First-principles data

[r2SCAN] SnGe2Si5 (Pmm2): unit cell dimension a = 3.979 angstrom, cell parameter along the b axis = 3.982 angstrom, c-axis length = 11.30 angstrom, calculated density = 3.751 g/cc, average nearest-neighbor distance ⟨d_NN⟩ = 2.420 angstrom, minimum first-shell distance around Ge = 2.412 angstrom
[MACE-MPA-0 (machine-learned potential)] V2MoRu (P4/mmm) (remark: without LO-TO splitting): top zone-centre optical mode = 275 cm^-1
[PET-MAD-S 1.6 (machine-learned potential)] A15 V3Au (Pm-3n), +1.6% biaxial strain in the (110) plane, other dimensions held: strain energy E_s = 8.521 meV per atom, mean in-plane stress σ_∥ (positive = tensile) = 5.850 GPa
[HSE12s] RuIrNiAl3 (P3m1), on the lattice of RuCoNiAl3: calculated E_g = 0.00 eV
[PET-MAD-S 1.6+D3(BJ) (machine-learned potential)] ZnGa2SeSTe2 (P1): arithmetic mean of the Voigt and Reuss shear moduli = 25.62 GPa, modulus of elasticity (Hill average) = 63.63 GPa, highest Γ-point phonon frequency of the simulation cell = 317.8 cm^-1, mixing energy relative to ZnGa2S2Te2 and ZnGa2Se2Te2 in the P1 structure = 1.259 meV per atom, Poisson's ratio (Hill) = 0.242, longitudinal sound velocity v_l (polycrystalline) = 3.800 km s⁻¹
[PBEsol] Zr2Co2Ag (C2/m): V/N = 16.0 A^3/atom
[PET-OMAD-S (machine-learned potential)] magnesium oxide (MgO) (P63/m): average κ_L at room temperature = 36.30 W m⁻¹ K⁻¹, κ_lat ⊥ c at room temperature = 24.09 W m⁻¹ K⁻¹, κ_L,c(300 K) = 60.70 W m⁻¹ K⁻¹, κ_l,avg (300 K, no isotope scattering) = 38.38 W m⁻¹ K⁻¹; vs experimental value: MgO (Fm-3m): thermal conductivity 60 W/(m K) (295 K), thermal conductivity 34.3 W/(m K) (298 K); MgO (cubic, Fm-3m): thermal conductivity 37.7 W/(m K) (311 K)
[r2SCAN] In5PAs4 (I-4) (remark: doubtful: the gap is so narrow that the bands may be inverted): hole eff. mass (directional harmonic avg.) = 0.053 m₀
[HISS] SiSn (Pmna): V/N = 26.1 A^3/atom
[rVV10] Y2Br4ICl (Cm): formation energy per atom = -2.17 eV/atom
[PBEsol] NiTaP2 (P63/mmc): electrical resistivity at 300 K = 14.8 μΩ-cm
[PBEsol] Li3Sc3Ag3Al2Ga (Imm2): lowest optical phonon frequency at Γ (imaginary shown as negative) = 73.13 cm^-1
[PET-MAD-S 1.6 (machine-learned potential)] Hg2MgSe2Te (I-4m2): highest Γ-point phonon frequency of the simulation cell = 276.3 cm^-1
[SevenNet-0+D3(BJ) (machine-learned potential)] Mg2GeSe4 (Fd-3m): longitudinal sound velocity v_l (polycrystalline) = 4.485 km s⁻¹, transverse sound velocity v_t of the polycrystalline aggregate = 2.057 km s⁻¹, Debye temperature (elastic) = 242.5 K
[revTPSS] SnHfGe2 (P3m1): density of states within about 0.4 eV of the Fermi energy = 0.262 states/eV per atom
[HISS] RuAg3 (P-6m2), on the lattice of RuRh3 (remark: doubtful): largest atomic spin magnetic moment = 1.335 μ_B
[rVV10] Sn3TaSe6Te2 (P2/m): bulk modulus B_0 = 32 GPa
[MACE-MPA-0 (machine-learned potential)] Ti4Ta4SiGe3 (Amm2), -1.2% biaxial strain in the (100) plane: strain energy E_s = 5.785 meV per atom, mean in-plane stress σ_∥ (positive = tensile) = -4.619 GPa
[PBEsol] Zn3SnS2Se2 (Cmmm): formation energy per atom = -0.43 eV/atom
[rVV10] ZrTi2SSe5 (P3m1), keeping the ZrSn2SSe5 lattice (remark: doubtful: the gap is so narrow that the bands may be crossed or inverted): calculated E_g = 0.02 eV
[PBEsol] Pb2HfSnO6 (R3): lowest optical phonon frequency at Γ (imaginary shown as negative) = 84.07 cm^-1, average ε_∞ = 4.989, n_∞ (orientational average) = 2.234, refractive index difference n_e − n_o = -0.095
[PET-OMat-S (machine-learned potential)] CuPbAsO4 (P-1), biaxially strained by +0.75% in the (001) plane (remark: doubtful: a label or description may not fit the structure that was computed): V/N = 16.9 A^3/atom
[PBEsol] Hf3C2N (I4/mmm) (remark: without LO-TO splitting): top zone-centre optical mode = 630 cm^-1
[r²SCAN+D3(BJ)] BaSr3Ca2O6 (C2/m): V/N = 16.6 A^3/atom
[MACE-MPA-0 (machine-learned potential)] CuGaSiO4 (Imma): arithmetic mean of the Voigt and Reuss shear moduli = 36.86 GPa, modulus of elasticity (Hill average) = 101.6 GPa, Poisson's ratio (Hill) = 0.379, longitudinal sound velocity v_l (polycrystalline) = 6.037 km s⁻¹, transverse sound velocity v_t of the polycrystalline aggregate = 2.667 km s⁻¹, Debye temperature (elastic) = 411.7 K
[PBEsol] TaRuNiCu (Pmmm): formation energy per atom = -0.22 eV/atom
[r²SCAN+rVV10] Cd2Zn3S5 (I-4m2): V/N = 21.5 A^3/atom
[DD-RSH-CAM] Sr4HfGe3O12 (P-1), keeping the Ca4HfGe3O12 lattice: calculated E_g = 6.48 eV
[r2SCAN] Ra3SrSe4 (Cmmm), keeping the Ra3SrS4 lattice: low-frequency dielectric constant = 10.8
[PET-MAD-S 1.6 (machine-learned potential)] MgZr3 (I4/mmm), -1.5% biaxial strain in the (001) plane: strain energy E_s = 1.795 meV per atom, mean in-plane stress σ_∥ (positive = tensile) = -0.941 GPa
[r2SCAN] ScIr2Al3 (P6/mmm): formation energy per atom = -0.85 eV/atom
[PET-OMat-S (machine-learned potential)] CaCd2Ag2 (I4/mmm): lowest optical phonon frequency at Γ (imaginary shown as negative) = 59.56 cm^-1